Calculated properties

Formula, Space group, experiment, Theory, Result
YMnC2, P63/mmc, -, DFT-r2SCAN, colour CIELAB (L*) 63; colour CIELAB (a*) 2; colour CIELAB (b*) -5; colour CIELAB (C*) 5
Pd3Au3Ga2, "P-62m, no. 189", -, DFT-r2SCAN, "electrons per atom (filled shells, Ga 4p) 2.2; band centre from the Fermi level (filled shells, Ga 4p) -4.21 eV"
Cs2BaPb2S4, "C2/m, no. 12", -, r2SCAN+rVV10, "electrons per atom (filled shells, Pb 6p) 1.9; electrons per atom (filled shells, S 3p) 5.0; band centre from the valence band top (filled shells, S 3p) -1.57 eV"
Cs2AgBiBr6, Fm-3m, "C11 = 44.5 GPa (by inelastic x-ray scattering, on a single crystal), C12 = 19.4 GPa (single crystal, 293 K, Brillouin light scattering), C44 = 8.56 GPa (single crystal, inelastic X-ray scattering)", r2SCAN+rVV10, elastic constant (C11) 49.2 GPa; elastic constant (C12) 17.2 GPa; elastic constant (C44) 8.5 GPa
bismuth selenide iodide, "Pnma, no. 62", "optical gap = 1.28 eV (optical absorption); BiSeI (Pnma): smallest direct gap = 1.39 eV (film, room-temperature photoluminescence peak)", DFT-HSE06, calculated least direct gap 2.20 eV; calculated band gap with spin-orbit coupling 1.39 eV; calculated least direct gap with spin-orbit coupling 1.43 eV
Ag2MnF6, "P42/mnm, no. 136", -, r2SCAN+U, Curie temperature 12 K; mean field temperature 17 K; Curie Weiss temperature 17 K; magnon bandwidth 5.5 meV; spin wave stiffness 11 meV Å²; exchange stiffness 0.10 pJ/m
C16H28N10NiO10, "P-1, no. 2", -, r2SCAN+rVV10, site moments (Ni) 1.69 μB
Mg2Rh2PdZn5, "P4/mbm, no. 127", -, DFT-r2SCAN, wavelength (dip in reflectance) 400 nm; reflectance (dip in reflectance) 39 %